Relaxed structures from a DFT study of interstitial Cr in BeO (P63mc)

They can include metastable forms and reference structures, such as a clean host or a free molecule. Learned potentials proposed many of the starting structures, and made any amorphous part.

A periodic cell (Be112CrO112, charge -4, net moment 2 μB), relaxed in r2SCAN:
225
Lattice="-1.3454 11.6517 -4.3705 -9.4179 6.991 4.3705 9.4179 -2.3303 8.741" pbc="T T T"
O -1.374 8.562 -2.775
O -0.002 10.894 -2.763
O -2.677 10.889 -2.731
O -3.994 13.218 -2.697
Be -1.351 10.106 -2.216
Be -2.676 12.439 -2.177
O -0.088 7.751 -0.702
O -2.723 7.759 -0.568
O -1.365 10.097 -0.607
O 1.345 10.123 -0.645
O 0.003 3.125 -0.534
O -1.353 5.444 -0.535
O -4.016 10.083 -0.515
O -5.362 12.42 -0.509
O -2.675 12.437 -0.537
O -6.724 14.772 -0.536
Be 1.344 8.503 -0.308
Be -1.373 8.554 -0.066
Be -0.03 10.899 -0.079
Be 0.007 1.573 -0.01
Be -1.348 3.897 -0.003
Be -2.689 6.221 -0.001
Be -0.002 6.253 0
Be -4.036 8.544 0.01
Be -5.365 10.867 0.029
Be -6.745 13.182 -0.037
Be -4.031 13.195 0.006
Be -8.068 15.535 -0.025
Be -2.675 10.873 0.058
O 1.336 8.163 1.121
O -0.188 11.038 1.447
O 2.903 11.038 1.422
O -1.42 8.51 1.537
O 4.115 8.502 1.535
O 0.007 1.576 1.636
O -1.345 3.89 1.648
O -5.384 6.211 1.649
O -2.704 6.216 1.648
O -2.8 10.929 1.634
O -9.43 13.201 1.62
O -6.722 13.196 1.618
O -4.048 13.224 1.648
O -8.072 15.542 1.607
O -5.356 15.548 1.59
O -4.024 3.895 1.655
O 1.339 3.903 1.652
O -0.028 6.193 1.652
O 2.712 6.191 1.652
O -6.726 8.534 1.672
O -4.059 8.544 1.651
O -8.079 10.875 1.651
O -5.404 10.88 1.674
O -1.365 13.251 1.651
Be 0.081 7.944 1.995
Be 2.604 7.972 1.984
Be -9.458 14.746 2.093
Be -6.687 14.743 2.093
Be -8.07 17.111 2.123
Be 1.344 0.805 2.154
Be -2.679 3.107 2.179
Be 0.002 3.131 2.181
Be 2.678 3.135 2.18
Be -4.03 5.437 2.172
Be -1.337 5.458 2.193
Be 1.344 5.504 2.192
Be 4.019 5.462 2.197
Be -5.384 7.773 2.182
Be -2.695 7.786 2.167
Cr 1.366 9.947 2.213
Be -6.744 10.114 2.171
Be -4.025 10.124 2.18
Be -8.075 12.431 2.15
Be -5.384 12.433 2.178
Be -2.69 12.401 2.171
Be -0.001 12.404 2.164
Be -4.026 14.755 2.166
Be -0.869 9.888 2.319
Be 3.54 9.876 2.341
Be 0.385 8.929 3.694
Be 2.237 8.911 3.708
O -6.643 14.741 3.671
O 1.344 0.822 3.768
O 4.02 0.822 3.766
O -2.689 3.097 3.826
O 0.001 3.121 3.832
O 2.682 3.127 3.832
O 5.374 3.104 3.843
O -6.723 5.445 3.817
O -4.046 5.436 3.816
O -1.381 5.396 3.843
O 5.485 7.748 3.835
O -8.068 7.777 3.831
O -5.413 7.774 3.827
O -2.8 7.755 3.835
O -6.745 10.116 3.834
O -4.077 10.103 3.845
O -5.381 12.433 3.833
O -2.697 12.426 3.844
O -8.077 12.456 3.819
O -4.002 14.747 3.8
O 4.064 5.399 3.852
O 1.343 5.467 3.863
O 4.161 10.046 3.94
O -0.018 12.433 3.854
O -0.303 7.651 4.043
O -1.438 10.056 3.951
O 2.97 7.66 4.058
Be 2.637 10.857 4.213
Be 4.075 -0.758 4.278
Be 2.683 1.56 4.349
Be -4.03 3.881 4.338
Be -8.064 6.225 4.347
Be -5.38 6.22 4.344
Be -5.351 15.542 4.305
Be 5.362 1.549 4.39
Be 0.006 1.561 4.376
Be -1.354 3.877 4.368
Be 1.342 3.91 4.373
Be 4.04 3.878 4.376
Be -2.702 6.208 4.358
Be -0.032 6.202 4.431
Be 2.717 6.205 4.434
Be 5.391 6.207 4.366
Be -6.741 8.567 4.353
Be -4.086 8.556 4.364
Be 6.769 8.558 4.36
Be -8.081 10.911 4.369
Be -5.4 10.892 4.37
Be -2.732 10.874 4.379
Be -0.032 10.884 4.428
Be -6.73 13.244 4.372
Be -4.037 13.209 4.365
Be -1.355 13.204 4.372
Be 1.346 13.188 4.367
Be -1.532 8.487 4.505
Be 4.212 8.499 4.493
O 1.26 9.889 4.641
O 2.687 1.574 5.997
O 5.399 1.598 6.029
O -1.349 3.885 6.016
O 1.346 3.881 6.029
O 4.042 3.876 6.032
O 6.722 3.899 6.023
O -5.377 6.231 5.976
O -2.689 6.224 6.006
O 5.378 6.216 6.023
O -6.736 8.57 5.99
O -4.056 8.555 6.013
O -5.395 10.879 6.022
O -2.743 10.886 6.045
O -4.032 13.204 6.019
O -1.363 13.229 6.027
O 1.341 13.202 6.023
O -2.67 15.541 6.015
O -0.013 6.159 6.085
O 2.703 6.154 6.09
O -1.409 8.547 6.123
O 4.095 8.542 6.12
O -0.12 10.941 6.122
O 2.765 10.908 6.089
Be 1.348 10.001 6.295
O 1.347 8.414 6.404
Be 4.031 0.738 6.53
Be 6.725 0.747 6.549
Be 2.691 3.096 6.55
Be -4.022 5.438 6.517
Be 6.715 5.442 6.54
Be -5.395 7.793 6.526
Be -4.035 14.774 6.535
Be -1.349 14.77 6.544
Be -0.005 3.11 6.555
Be 5.388 3.103 6.563
Be 8.073 3.116 6.555
Be -1.354 5.428 6.577
Be 1.343 5.43 6.59
Be 4.04 5.421 6.577
Be -0.005 7.735 6.614
Be 2.696 7.734 6.611
Be -2.724 7.763 6.606
Be 5.407 7.769 6.601
Be -4.062 10.106 6.565
Be -1.387 10.111 6.601
Be 4.05 10.111 6.573
Be -2.707 12.432 6.553
Be -0.021 12.436 6.578
Be 2.701 12.404 6.553
O -4.01 5.428 8.123
O 8.117 -1.546 8.213
O 4.052 0.81 8.215
O 6.736 0.779 8.22
O 0.006 3.109 8.21
O 2.691 3.102 8.208
O 5.387 3.108 8.215
O -1.351 5.418 8.213
O 1.346 5.428 8.239
O 4.044 5.417 8.226
O -2.731 7.764 8.229
O -1.373 10.092 8.242
O -2.686 12.418 8.202
O -0.005 12.452 8.217
O -1.318 14.77 8.19
O -0.067 7.731 8.294
O 2.748 7.727 8.292
O 1.339 10.117 8.257
Be 1.34 8.549 8.646
Be 5.391 1.545 8.745
Be -1.344 3.885 8.742
Be 1.348 3.879 8.743
Be 4.041 3.871 8.741
Be -2.697 10.869 8.749
Be 0.012 10.856 8.71
Be -1.352 13.213 8.715
Be 6.764 -0.777 8.75
Be -2.704 6.205 8.802
Be -0.019 6.204 8.775
Be 2.7 6.204 8.769
Be -1.374 8.533 8.777
O 1.356 3.879 10.392
O 0.034 6.207 10.415
O -2.561 6.274 10.37
O -1.345 8.574 10.418
Be 2.695 3.096 10.913
Be 1.35 5.439 10.926
Be -1.358 5.461 10.921
Be 0.002 7.779 10.911

A periodic cell (Be52CrO52, charge -3, net moment 3 μB), relaxed in r2SCAN with forces of up to 0.59 eV/Å left:
105
Lattice="6.7271 6.991 0 -2.6908 9.3213 0 4.0363 2.3303 8.741" pbc="T T T"
Be 0.012 1.58 0.035
Be 1.33 3.924 0.009
Be -0.024 6.25 0.014
Be 2.683 6.26 0.007
Be 5.38 10.893 0.053
O 1.355 8.132 1.173
O -0.198 11.092 1.425
O 2.897 11.051 1.442
O -1.427 8.531 1.514
O 4.035 3.911 1.624
O 1.34 3.962 1.642
O 2.713 6.191 1.642
O 5.362 6.232 1.623
O 4.065 8.517 1.554
O 6.682 8.583 1.63
O 5.464 10.923 1.628
O 4.034 13.263 1.621
O -0.038 6.227 1.652
Be 0.036 7.916 2.029
Be 2.672 3.141 2.129
Be 5.401 7.806 2.128
Be 2.637 7.878 2.058
Cr 1.334 9.973 2.067
Be 6.707 10.11 2.14
Be 2.708 12.441 2.112
Be 5.374 12.418 2.142
Be 4.021 14.784 2.116
Be 1.321 5.502 2.156
Be 4.026 5.457 2.159
Be -0.986 9.96 2.21
Be 3.588 9.909 2.314
Be 0.314 9.065 3.628
Be 2.156 8.97 3.669
O 2.675 3.127 3.822
O 4.025 5.412 3.823
O 1.329 5.49 3.825
O 5.436 7.761 3.816
O 6.752 10.11 3.829
O 2.681 12.426 3.809
O 5.349 12.409 3.829
O 3.94 14.755 3.814
O 2.911 7.68 3.904
O 8.054 7.751 3.926
O 4.104 10.073 3.925
O 6.442 14.691 3.92
Be 1.341 3.931 4.329
Be 4.032 3.886 4.338
Be 5.335 6.215 4.339
Be 6.728 8.556 4.344
Be 5.404 10.885 4.339
Be 4.018 13.201 4.329
Be 2.692 6.224 4.381
Be 4.162 8.498 4.422
Be 2.683 10.915 4.383
Be 6.685 13.23 4.366
Be 5.201 15.483 4.448
O 1.264 10.057 4.518
Be -0.055 10.979 4.489
O 4.03 3.897 5.99
O 2.699 6.2 6.023
O 5.355 6.237 6
O 4.051 8.539 6.031
O 6.69 8.557 5.995
O 5.401 10.896 6
O 8.081 10.918 5.965
O 2.751 10.95 6.031
O 4.028 13.248 5.985
O 6.716 13.206 6.014
O 5.33 15.57 6.046
O 9.294 8.641 6.107
O 1.351 8.471 6.233
Be 1.323 10.047 6.355
Be 4.017 10.106 6.495
Be 6.757 10.113 6.478
Be 2.685 12.45 6.534
Be 5.378 12.456 6.511
Be 8.075 12.453 6.527
Be 4.008 14.795 6.544
Be 6.74 14.782 6.539
Be 2.677 3.155 6.577
Be 4.025 5.447 6.557
Be 2.663 7.765 6.577
Be 5.367 7.79 6.569
Be 8.025 7.804 6.584
O 6.702 5.505 8.141
O 3.96 10.087 8.072
O 6.805 10.096 8.055
O 8.091 12.441 8.139
O 2.666 12.458 8.136
O 5.364 12.454 8.129
O 4.05 5.458 8.189
O 2.703 7.766 8.232
O 5.375 7.807 8.2
O 8.047 7.79 8.21
O 9.435 10.138 8.189
O 6.673 14.796 8.175
O 8.028 17.122 8.157
Be 5.374 10.818 8.484
Be 2.635 10.886 8.641
Be 3.985 13.265 8.644
Be 9.418 8.568 8.705
Be 8.091 10.906 8.693
Be 6.763 13.256 8.658
Be 5.365 15.559 8.722
Be 8.058 15.57 8.673

A periodic cell (Be52CrO52, charge +3, net moment 3 μB), relaxed in r2SCAN with forces of up to 0.39 eV/Å left:
105
Lattice="6.7271 6.991 0 -2.6908 9.3213 0 4.0363 2.3303 8.741" pbc="T T T"
Be 1.356 3.908 0.029
Be 0.001 6.207 0.025
Be 2.674 6.232 0.027
Be 1.364 8.559 0.03
Be 2.69 10.884 0.031
Be 5.364 10.902 0.026
Be 1.337 13.195 0.032
Be 4.007 8.582 0.056
Be 0.034 10.895 0.066
Be 4.027 13.177 0.062
Cr 6.719 7.003 0.708
O 1.343 3.884 1.668
O 4.038 3.901 1.684
O -0.008 6.235 1.657
O 2.699 6.226 1.662
O 1.332 8.558 1.67
O 4.04 8.558 1.686
O -0.004 10.882 1.712
O 2.688 10.885 1.69
O 5.386 10.878 1.662
O 4.03 13.217 1.696
O 5.422 6.25 1.835
O 6.73 8.501 1.836
O -1.396 8.583 1.839
Be 2.688 3.134 2.207
Be 1.34 5.453 2.193
Be 4.022 5.452 2.2
Be 0.006 7.766 2.203
Be 2.677 7.774 2.201
Be 1.354 10.099 2.21
Be 4.042 10.118 2.207
Be 6.727 10.121 2.199
Be 2.683 12.432 2.209
Be 5.397 12.429 2.206
Be 5.293 7.829 2.377
Be -1.27 10.152 2.392
Be 4.033 14.67 2.381
O 1.341 5.453 3.838
O 2.684 7.78 3.842
O 6.729 10.111 3.849
O 5.385 12.435 3.849
O 2.698 3.119 3.905
O 4.033 5.451 3.876
O -0.004 7.77 3.856
O 5.359 7.79 3.938
O 1.345 10.112 3.91
O 4.037 10.107 3.872
O 2.685 12.433 3.909
O 4.035 14.742 3.944
O 8.09 7.789 3.973
Be 4.036 3.924 4.322
Be 2.712 10.87 4.317
Be 1.316 3.922 4.355
Be 2.667 6.235 4.363
Be 5.385 6.23 4.413
Be 1.336 8.514 4.36
Be 4.007 8.545 4.405
Be 6.703 8.583 4.413
Be 0.002 10.891 4.377
Be 5.401 10.894 4.367
Be 4.072 13.198 4.403
Be 6.727 13.211 4.385
Be 5.393 15.513 4.417
O 5.404 6.239 6.047
O 2.663 6.251 6.017
O 1.33 8.531 6.021
O 4.021 8.529 6.038
O 6.694 8.577 6.046
O 5.414 10.893 6.019
O 8.057 10.908 6.017
O 4.059 13.203 6.043
O 6.724 13.214 6.046
O 5.373 15.508 6.05
O 4.039 3.929 6.135
O 9.397 8.548 6.145
O 2.715 10.865 6.134
Be 2.621 3.172 6.389
Be 1.345 10.023 6.386
Be 2.757 12.471 6.393
Be 4.027 5.638 6.494
Be 7.904 7.681 6.498
Be 4.2 10.02 6.493
Be 2.67 7.779 6.582
Be 5.373 7.781 6.591
Be 6.734 10.124 6.584
Be 5.41 12.434 6.586
Be 8.056 12.463 6.574
Be 4.037 14.75 6.592
Be 6.715 14.741 6.588
Be 4.038 4.048 7.891
Be 9.288 8.481 7.885
Be 2.819 10.805 7.888
O 4.108 10.073 8.148
O 6.714 5.419 8.241
O 4.028 5.529 8.151
O 8.006 7.734 8.153
O 2.669 7.8 8.229
O 5.38 7.779 8.231
O 6.754 10.115 8.231
O 9.442 10.101 8.155
O 2.665 12.421 8.165
O 5.373 12.435 8.239
O 8.076 12.434 8.229
O 6.727 14.776 8.24
O 8.07 17.125 8.164

A periodic cell (Be112CrO112, charge +3, net moment 3 μB), relaxed in r2SCAN with forces of up to 0.11 eV/Å left:
225
Lattice="-1.3454 11.6517 -4.3705 -9.4179 6.991 4.3705 9.4179 -2.3303 8.741" pbc="T T T"
Cr -1.343 11.498 -3.708
O -1.345 8.553 -2.706
O -4.029 13.204 -2.706
O -2.643 10.882 -2.528
O -0.043 10.882 -2.528
Be -1.343 9.973 -1.956
Be -2.794 12.462 -2.029
O 0.003 3.226 -0.585
O -1.35 5.466 -0.537
O -2.69 7.777 -0.526
O -0.001 7.776 -0.527
O -4.037 10.104 -0.517
O 1.35 10.102 -0.518
O -5.374 12.433 -0.529
O -2.692 12.455 -0.463
O -6.719 14.756 -0.538
O -1.344 10.074 -0.408
Be 0.003 1.812 -0.137
Be -1.373 3.951 0.002
Be -2.69 6.229 0.004
Be 0.005 6.23 0.006
Be 1.343 8.548 0.012
Be -4.028 8.553 0.012
Be -5.379 10.883 0.01
Be -6.723 13.207 0.001
Be -4.057 13.227 0.044
Be -8.06 15.516 -0.002
Be -1.344 8.513 0.069
Be -2.704 10.871 0.061
Be 0.016 10.87 0.061
O 0.003 1.528 1.614
O -5.334 6.225 1.62
O -6.715 8.564 1.638
O 3.995 8.556 1.62
O -8.058 10.9 1.634
O -9.415 13.218 1.648
O -6.724 13.219 1.647
O -8.076 15.55 1.64
O -4.024 3.885 1.652
O -1.336 3.885 1.65
O 1.344 3.883 1.651
O -2.675 6.218 1.655
O 0.006 6.216 1.657
O 2.69 6.217 1.654
O -1.347 8.534 1.689
O 1.333 8.549 1.658
O -4.033 8.55 1.66
O -5.38 10.884 1.658
O -2.697 10.881 1.683
O 0.007 10.881 1.682
O 2.693 10.881 1.656
O -4.043 13.218 1.674
O -1.343 13.221 1.688
O -5.38 15.544 1.652
Be -2.69 3.127 2.202
Be 2.698 3.121 2.204
Be 0.003 3.182 2.216
Be -3.992 5.441 2.188
Be 4.013 5.411 2.186
Be -1.336 5.457 2.196
Be 1.345 5.453 2.195
Be -5.357 7.779 2.179
Be -2.688 7.77 2.206
Be -0.002 7.768 2.206
Be 2.65 7.77 2.188
Be -6.714 10.131 2.181
Be -4.038 10.103 2.201
Be -1.345 10.097 2.207
Be 1.347 10.1 2.199
Be 4.018 10.109 2.176
Be -5.388 12.436 2.189
Be -2.697 12.431 2.197
Be 0.011 12.43 2.196
Be -8.062 12.456 2.179
Be -9.404 14.753 2.197
Be -6.724 14.765 2.18
Be -4.044 14.766 2.184
Be -8.047 17.072 2.204
Be 1.455 0.809 2.342
Be 6.594 8.487 3.426
O -6.659 5.404 3.744
O 5.32 7.735 3.743
O 4.035 0.783 3.843
O -2.687 3.114 3.845
O 0.003 3.109 3.838
O 2.692 3.111 3.847
O 5.383 3.112 3.836
O -4.026 5.444 3.836
O -1.339 5.439 3.845
O 1.348 5.437 3.843
O 4.037 5.433 3.835
O -8.113 7.763 3.803
O -5.397 7.767 3.833
O -2.695 7.768 3.848
O 0.002 7.767 3.849
O 2.687 7.771 3.836
O -6.741 10.091 3.84
O -4.044 10.096 3.846
O -1.344 10.098 3.848
O 1.355 10.098 3.842
O 4.057 10.095 3.831
O -5.39 12.427 3.835
O -2.693 12.425 3.836
O 0.008 12.426 3.835
O -8.062 12.456 3.834
O -6.732 14.768 3.827
O 1.351 0.802 3.907
O -4.038 14.767 3.853
Be -4.044 13.183 4.342
Be -1.342 13.162 4.333
Be 1.359 13.182 4.343
Be -5.41 15.554 4.341
Be 4.035 -0.769 4.379
Be 0.002 1.578 4.429
Be 2.716 1.574 4.415
Be 5.384 1.563 4.369
Be -4.034 3.892 4.373
Be -1.348 3.896 4.382
Be 1.354 3.894 4.382
Be 4.041 3.886 4.375
Be -5.355 6.22 4.372
Be -2.682 6.22 4.376
Be 0.004 6.22 4.377
Be 2.691 6.216 4.37
Be 5.376 6.195 4.368
Be -4.026 8.548 4.377
Be -1.344 8.545 4.376
Be 1.343 8.545 4.376
Be 4.015 8.548 4.371
Be -6.675 8.567 4.401
Be -8.038 10.941 4.374
Be -5.376 10.879 4.374
Be -2.691 10.863 4.372
Be 0.005 10.863 4.371
Be 2.689 10.873 4.37
Be 5.335 10.898 4.4
Be -6.723 13.223 4.37
O 6.721 -0.757 6.01
O 2.704 1.564 6.045
O 5.386 1.562 6.021
O -1.341 3.888 6.041
O 1.346 3.887 6.042
O 4.04 3.891 6.026
O 6.726 3.899 6.016
O -5.395 6.216 6.013
O -2.689 6.217 6.027
O 0.003 6.217 6.035
O 2.695 6.218 6.023
O 5.389 6.229 6.01
O -6.729 8.541 6.036
O -4.041 8.541 6.022
O -1.344 8.547 6.023
O 1.354 8.546 6.022
O 4.057 8.543 6.012
O -5.391 10.865 6.023
O -2.695 10.868 6.022
O 0.006 10.869 6.02
O 2.706 10.864 6.018
O -4.051 13.171 5.991
O -1.342 13.171 5.988
O 1.368 13.17 5.991
O -2.713 15.543 6.117
Be -1.342 14.677 6.315
Be 6.72 0.81 6.548
Be 8.069 3.136 6.55
Be -4.034 5.443 6.548
Be -1.347 5.449 6.543
Be 1.352 5.449 6.541
Be 4.039 5.443 6.547
Be -2.687 7.775 6.549
Be 0.003 7.782 6.543
Be 2.692 7.771 6.548
Be -2.704 12.395 6.546
Be 0.019 12.395 6.546
Be -4.223 14.659 6.457
Be 4.048 0.78 6.559
Be 0.002 3.116 6.559
Be 2.705 3.113 6.554
Be 5.386 3.114 6.55
Be 6.715 5.431 6.568
Be -5.359 7.764 6.57
Be 5.361 7.751 6.575
Be -4.038 10.091 6.558
Be -1.344 10.094 6.551
Be 1.35 10.093 6.552
Be 4.024 10.088 6.569
Be 2.721 12.398 6.556
O -1.343 14.745 8.101
O 8.118 -1.558 8.173
O 4.053 0.773 8.205
O 6.746 0.772 8.21
O 2.698 3.113 8.224
O 5.394 3.107 8.2
O -1.347 5.442 8.225
O 1.354 5.442 8.224
O 4.047 5.448 8.199
O -4.04 5.451 8.198
O -2.69 7.778 8.2
O 0.004 7.784 8.197
O 2.699 7.778 8.198
O -1.343 10.111 8.201
O 1.351 10.109 8.2
O -2.686 12.441 8.198
O 0 12.44 8.199
O 0.003 3.124 8.268
Be 5.383 1.561 8.74
Be -1.372 3.897 8.664
Be 1.377 3.896 8.659
Be 4.07 3.899 8.711
Be -2.714 6.24 8.711
Be 0.003 6.25 8.679
Be 2.721 6.238 8.711
Be -1.352 8.564 8.719
Be 1.359 8.564 8.72
Be -2.692 10.869 8.737
Be 0.007 10.868 8.737
Be -1.343 13.14 8.764
O 0.004 6.266 10.362
O -1.354 8.571 10.376
O 1.375 3.891 10.489
Be 2.881 3.007 10.827
Be -1.348 5.558 10.787
Be 1.355 5.557 10.787
Be 0.003 7.871 10.861
Be 1.485 3.827 12.168

A periodic cell (Be112CrO112, charge +3, net moment 3 μB), relaxed in r2SCAN with forces of up to 0.16 eV/Å left:
225
Lattice="-1.3454 11.6517 -4.3705 -9.4179 6.991 4.3705 9.4179 -2.3303 8.741" pbc="T T T"
Cr -1.343 11.648 -3.694
O -1.347 8.558 -2.706
O -4.023 13.196 -2.702
O -2.638 10.902 -2.551
O -0.049 10.901 -2.546
Be -1.345 10.002 -1.986
Be -2.769 12.472 -1.988
O 0 3.183 -0.625
O -1.348 5.442 -0.538
O -2.69 7.767 -0.527
O -0.003 7.766 -0.528
O -4.035 10.098 -0.521
O 1.344 10.095 -0.52
O -5.378 12.429 -0.528
O -6.722 14.752 -0.538
O -1.346 10.072 -0.421
O -2.71 12.439 -0.419
Be -1.357 3.904 0.005
Be -2.686 6.215 0.005
Be 0.002 6.215 0.007
Be -4.023 8.547 0.008
Be 1.338 8.54 0.01
Be -5.372 10.882 0.006
Be 2.679 10.878 0.007
Be -6.724 13.206 0
Be -8.061 15.512 0.001
Be -1.345 8.512 0.06
Be -2.704 10.864 0.067
Be 0.013 10.861 0.068
Be -4.061 13.22 0.056
Be -1.345 13.221 0.068
O -1.333 3.866 1.648
O 1.336 3.865 1.648
O -5.334 6.218 1.62
O 3.99 8.549 1.621
O -6.695 8.563 1.618
O -8.046 10.911 1.617
O -9.418 13.217 1.648
O -6.725 13.22 1.648
O -8.081 15.552 1.641
O -4.023 3.877 1.653
O -2.674 6.209 1.655
O 0.003 6.206 1.657
O 2.684 6.207 1.656
O -4.028 8.544 1.659
O -1.347 8.529 1.686
O 1.33 8.541 1.659
O -5.378 10.881 1.656
O -2.697 10.871 1.691
O 0.002 10.869 1.692
O 2.684 10.876 1.657
O -4.049 13.215 1.685
O -1.345 13.215 1.701
O -5.385 15.541 1.653
O 0.002 1.49 1.824
Be -2.683 3.114 2.201
Be 0.002 3.114 2.202
Be 2.687 3.109 2.203
Be -3.989 5.432 2.187
Be -1.333 5.435 2.193
Be 1.337 5.431 2.192
Be 4.006 5.401 2.186
Be -5.342 7.771 2.181
Be -2.684 7.761 2.203
Be -0.005 7.758 2.204
Be 2.643 7.758 2.188
Be -6.706 10.129 2.179
Be -4.036 10.097 2.203
Be -1.347 10.088 2.212
Be 1.34 10.091 2.202
Be 3.998 10.1 2.179
Be -5.39 12.433 2.193
Be -2.7 12.424 2.199
Be 0.009 12.422 2.199
Be -8.057 12.469 2.184
Be -9.41 14.758 2.198
Be -6.729 14.766 2.181
Be -4.051 14.761 2.186
Be -8.063 17.083 2.197
Be 1.428 0.82 2.386
Be 6.603 8.47 3.465
O -6.659 5.398 3.743
O 5.316 7.728 3.743
O 4.035 0.778 3.845
O -2.688 3.107 3.849
O 5.381 3.111 3.836
O -4.027 5.438 3.837
O -1.341 5.432 3.847
O 1.345 5.43 3.846
O 4.034 5.428 3.836
O -8.093 7.754 3.752
O -5.401 7.763 3.832
O -2.697 7.762 3.849
O 2.684 7.765 3.838
O -6.741 10.081 3.831
O -4.047 10.09 3.847
O 1.354 10.092 3.846
O 4.058 10.091 3.83
O -8.069 12.432 3.833
O -5.395 12.419 3.836
O -2.696 12.419 3.841
O 0.007 12.42 3.84
O -6.738 14.758 3.828
O 0 3.108 3.862
O 2.689 3.103 3.852
O 0 7.76 3.852
O -1.346 10.092 3.853
O -4.045 14.76 3.853
O 1.364 0.787 3.954
Be -4.05 13.174 4.344
Be -1.345 13.153 4.336
Be 1.36 13.173 4.345
Be -5.418 15.545 4.341
Be 2.716 1.567 4.428
Be 5.376 1.562 4.367
Be -4.033 3.885 4.372
Be -1.345 3.887 4.383
Be 1.347 3.884 4.383
Be 4.036 3.881 4.374
Be -5.356 6.217 4.372
Be -2.683 6.213 4.374
Be 0.002 6.211 4.373
Be 2.687 6.209 4.368
Be 5.373 6.191 4.37
Be -4.031 8.543 4.377
Be -1.347 8.539 4.375
Be 1.34 8.54 4.375
Be 4.012 8.544 4.37
Be -6.687 8.566 4.405
Be -8.058 10.894 4.376
Be -5.383 10.871 4.375
Be -2.695 10.857 4.374
Be 0.004 10.858 4.372
Be 2.69 10.867 4.372
Be 5.345 10.896 4.405
Be -6.733 13.207 4.372
O 6.697 -0.759 5.99
O 5.381 1.56 6.02
O 4.039 3.89 6.026
O 6.721 3.903 6.016
O -5.398 6.213 6.011
O -2.69 6.212 6.031
O 0 6.211 6.045
O 2.691 6.214 6.027
O 5.389 6.232 6.009
O -6.739 8.533 6.04
O -4.045 8.537 6.022
O -1.345 8.541 6.026
O 1.35 8.541 6.025
O 4.056 8.54 6.01
O -5.397 10.857 6.024
O -2.697 10.864 6.024
O 0.005 10.866 6.022
O 2.706 10.857 6.019
O -4.057 13.163 5.993
O -1.344 13.167 5.995
O 1.369 13.162 5.993
O 2.705 1.561 6.057
O -1.345 3.886 6.051
O 1.347 3.885 6.053
O -2.721 15.518 6.1
Be -1.344 14.668 6.331
Be 6.708 0.809 6.548
Be -4.043 5.438 6.544
Be -1.352 5.442 6.54
Be 1.352 5.442 6.537
Be 4.044 5.442 6.543
Be -2.694 7.772 6.544
Be 0.001 7.779 6.54
Be 2.696 7.771 6.542
Be -1.346 10.094 6.549
Be 1.35 10.092 6.549
Be -2.708 12.39 6.548
Be 0.018 12.391 6.548
Be -4.228 14.648 6.462
Be 4.044 0.775 6.563
Be 0 3.108 6.557
Be 2.707 3.109 6.556
Be 5.383 3.113 6.551
Be 8.057 3.15 6.555
Be 6.715 5.438 6.568
Be -5.371 7.761 6.569
Be 5.375 7.763 6.566
Be -4.043 10.087 6.557
Be 4.032 10.085 6.568
Be 2.723 12.391 6.556
O 8.097 -1.569 8.124
O -1.344 14.783 8.122
O 4.053 0.766 8.207
O 6.742 0.761 8.202
O 2.699 3.107 8.224
O 5.393 3.1 8.199
O -4.048 5.443 8.194
O 4.05 5.442 8.193
O -2.696 7.776 8.194
O 0.001 7.776 8.214
O 2.701 7.777 8.192
O -1.346 10.112 8.198
O 1.346 10.11 8.197
O -2.685 12.446 8.199
O -0.004 12.445 8.2
O 0.001 3.114 8.263
O -1.344 5.439 8.253
O 1.347 5.44 8.251
Be 0.001 6.247 8.644
Be 5.386 1.554 8.742
Be -1.375 3.872 8.656
Be 1.375 3.872 8.651
Be 4.072 3.892 8.711
Be -2.736 6.242 8.698
Be 2.739 6.242 8.697
Be -1.366 8.57 8.707
Be 1.369 8.569 8.707
Be -2.695 10.873 8.736
Be 0.002 10.873 8.737
Be -1.345 13.157 8.772
O -1.37 8.583 10.359
O 1.378 3.865 10.47
O 0.001 6.25 10.471
Be -1.422 5.484 10.706
Be 1.424 5.483 10.703
Be 2.883 2.997 10.831
Be 0.001 7.985 10.831
Be 1.474 3.81 12.204
Be 0.001 6.359 12.209
